NaNiZr2F11 (C2/m): calculated and measured properties

Volume. Calculations give 14.57 Å³/atom with DFT (PBE) and 14.07 Å³/atom with r2SCAN+U. Measurements give 13.85 Å³/atom (293 K, diffraction).